{"formula": "K2AgBi", "sg": "P63/mmc", "xc": "r2SCAN+rVV10", "heat of formation [eV atom⁻¹]": -0.33}
{"formula": "AlReO4", "sg": "P2/c", "xc": "r2SCAN meta-GGA", "heat of formation [eV atom⁻¹]": -2.30}
{"formula": "Ni7Rh4H4", "sg": "I4/mmm", "xc": "r2SCAN meta-GGA", "heat of formation [eV atom⁻¹]": 0.04}
{"formula": "YRu5Si3B", "sg": "P4/nmm", "case": "no spin", "xc": "r2SCAN meta-GGA", "heat of formation [eV atom⁻¹]": -0.56}
{"formula": "C5H3N2Cl5", "sg": "P1", "xc": "r2SCAN meta-GGA", "heat of formation [eV atom⁻¹]": -0.11}
{"formula": "AgMnO2", "sg": "I-42d", "xc": "r2SCAN+U", "heat of formation [eV atom⁻¹]": -1.12}
{"formula": "Lu3Zn3Ge2TaO14", "sg": "P321", "xc": "HSE06 hybrid DFT", "heat of formation [eV atom⁻¹]": -2.49}
{"formula": "Ti9N", "sg": "P63/mcm", "xc": "r2SCAN meta-GGA", "heat of formation [eV atom⁻¹]": -0.42}
{"formula": "Tm5Si3C", "sg": "P63/mcm", "xc": "r2SCAN meta-GGA", "heat of formation [eV atom⁻¹]": -0.75}
{"formula": "cubic elpasolite Rb2NaHoF6", "xc": "r2SCAN+rVV10", "heat of formation [eV atom⁻¹]": -3.65}
{"formula": "BiTeI", "sg": "Pnma", "xc": "vdW-DF3-opt2", "heat of formation [eV atom⁻¹]": -0.31, "observed": "BiTeI (P3m1): formation enthalpy = -82.58 kJ/mol (298 K, EMF data of Aliev and Babanly 2008)"}
{"formula": "Cd2Mn3O8", "sg": "C2/m", "xc": "DFT (PBEsol)", "heat of formation [eV atom⁻¹]": -1.58}
{"formula": "(SCl2)(POCl3)", "sg": "P-1", "xc": "r2SCAN+D4", "heat of formation [eV atom⁻¹]": -0.85}
{"formula": "HgCdO2", "sg": "R-3m", "xc": "r2SCAN meta-GGA", "heat of formation [eV atom⁻¹]": -0.85}
{"formula": "Ca2NI", "sg": "P63/mmc", "xc": "r2SCAN meta-GGA", "heat of formation [eV atom⁻¹]": -1.38}
{"formula": "cubic Cs3Sb", "xc": "r2SCAN meta-GGA", "heat of formation [eV atom⁻¹]": -0.53}
{"formula": "Co2GaAl", "sg": "P4/mmm", "xc": "r2SCAN meta-GGA", "heat of formation [eV atom⁻¹]": -0.37}
{"formula": "LiMn2O4", "sg": "R3m", "xc": "DFT (PBE)", "heat of formation [eV atom⁻¹]": -1.81, "observed": "LiMn2O4 (Fd-3m): formation enthalpy = -1381 kJ/mol (298 K)"}
{"formula": "Co5Zn", "sg": "P-3m1", "xc": "r2SCAN meta-GGA", "heat of formation [eV atom⁻¹]": 0.02}
{"formula": "W3Re2B2", "sg": "C2/c", "case": "spin polarisation off", "xc": "r2SCAN meta-GGA", "heat of formation [eV atom⁻¹]": -0.18}
{"formula": "Zr5Ir8Pt2Cu5", "sg": "P4/m", "xc": "r2SCAN meta-GGA", "heat of formation [eV atom⁻¹]": -0.67}
{"formula": "Sr2ScNbO6", "sg": "P21/c", "xc": "r2SCAN meta-GGA", "heat of formation [eV atom⁻¹]": -3.42}
{"formula": "LiB3O5", "sg": "P21", "xc": "DFT (PBE)", "heat of formation [eV atom⁻¹]": -2.32, "observed": "LiB3O5 (Pna21): formation enthalpy = -2.683 eV/atom (polycrystal, 298 K, solution calorimetry)"}
{"formula": "CsVTe2", "sg": "C2/m", "xc": "r2SCAN+rVV10", "heat of formation [eV atom⁻¹]": -0.81}